First-principles data

Within HSE06, Ca<sub>3</sub>O<sub>4</sub>Sr in Cmmm is found to have a computed E<sub>g</sub> (direct) of 5.09 eV and a computed fundamental gap including spin–orbit effects of 5.04 eV.
Within HSE06, tetragonal double perovskite Ba<sub>2</sub>O<sub>6</sub>TaY is found to have a computed E<sub>g</sub> (direct) of 5.11 eV, a crystal density of 7.09 g cm⁻³ and an E<sub>compound</sub> − E<sub>competing</sub> phases of -64 meV per atom. As measured, Ba2O6TaY (Fm-3m) has a band gap of 4.6 eV (powder, diffuse reflectance).
Within a fit to the RPA's screening (on r2SCAN's bands), Ga<sub>2</sub>S<sub>4</sub>Sr in Cccm is found to have an inverse screening length of 1.25 Å⁻¹.
Within DD-r2SCANH with spin-orbit coupling, As<sub>3</sub>Cd<sub>2</sub>PSi<sub>2</sub> in C2 is found to have an excess of the smallest direct bandgap over the fundamental bandgap at the DD-r2SCANH level of 0.00 eV.
Within r2SCAN, Mo<sub>4</sub>Nb<sub>3</sub>Ti<sub>2</sub> in I4/mmm is found to have a K<sub>0</sub> of 192 GPa.
Within an optimally tuned hybrid (PBE-based), Al<sub>2</sub>CO in R-3m is found to have an excess of the minimum direct energy gap over E<sub>g</sub> as predicted by the optimally tuned hybrid of 0.00 eV, an optimally tuned short-range exact-exchange fraction of 22.8 % and a quadratic spread of the Wannier function used to tune the functional of 2.19 Å².
MgBeSn2P4 in I-4 was studied in B3LYP, of the electrons alone, at long wavelengths, where its birefringence magnitude equals 0.019 and its optical refractive index equals 2.972.
Within Boltzmann equation in PET-MAD, on a structure that the potential relaxed and DFT didn't, HgMgS<sub>2</sub> in P-4m2 (temperature: 300) is found to have an average κ<sub>L</sub> at 300 K (MLIP, BTE) of 2.53 W/m-K, a maximum directional lattice thermal conductivity κ<sub>lat</sub> at T = 300 K (BTE with MLIP force constants) of 3.09 W/m-K, a lowest directional lattice thermal conductivity at 300 K from the Boltzmann transport equation with a machine-learning interatomic potential of 1.41 W/m-K, a max-to-min anisotropy ratio of the phonon thermal conductivity at 300 K from BTE calculations with a machine-learned force field of 2.19, an isotropic average of κ<sub>l</sub> at 300 K in the absence of isotopic disorder (MLFF-based Boltzmann transport calculation) of 2.57 W/m-K and a MLIP-predicted mean relative line width of the phonon modes at 300 K from the Peierls-Boltzmann equation of 4.10 %.
CaSnO3 in Pnma was studied in DD-RSH-CAM with spin-orbit coupling, where its computed DD-RSH-CAM direct–fundamental gap difference E<sub>g</sub>,dir − E<sub>g</sub> equals 0.00 eV.
Within r2SCAN, Ga<sub>2</sub>Mn<sub>5</sub>Si in I4/mmm is found to have a shear modulus G of 84 GPa and a Young's modulus E of 207 GPa.
Mg5Se4S in I-4m2 was studied in HSEsol, where its heat of formation equals -1.44 eV atom⁻¹.
GeHgNa<sub>2</sub>Te<sub>4</sub> in I-42m was studied in r2SCAN with independent particles and HSE06's gap, where absorption reaches 1 per μm (remark: by direct transitions alone, 0.13 eV above the indirect gap), where its photon energy at α = 1 × 10⁴ cm⁻¹ equals 0.72 eV.
BaIn in Cmcm was studied in anisotropic Eliashberg theory in r2SCAN, where its T<sub>c</sub> (anisotropic Eliashberg, r2SCAN, any SOC correction included) equals 0.0 K.
Within r2SCAN, Hg<sub>2</sub>MgSe<sub>3</sub> in Imm2 is found to have a computed E<sub>g</sub> (direct) of 0.48 eV.
Ca<sub>2</sub>Pd<sub>3</sub> in Immm was studied in r2SCAN+rVV10, where its heat of formation equals -0.66 eV atom⁻¹.
Within a fit to the RPA's screening (on r2SCAN's bands), Al<sub>2</sub>GaN<sub>3</sub> in Cmc2<sub>1</sub> is found to have an inverse screening length of 1.40 Å⁻¹.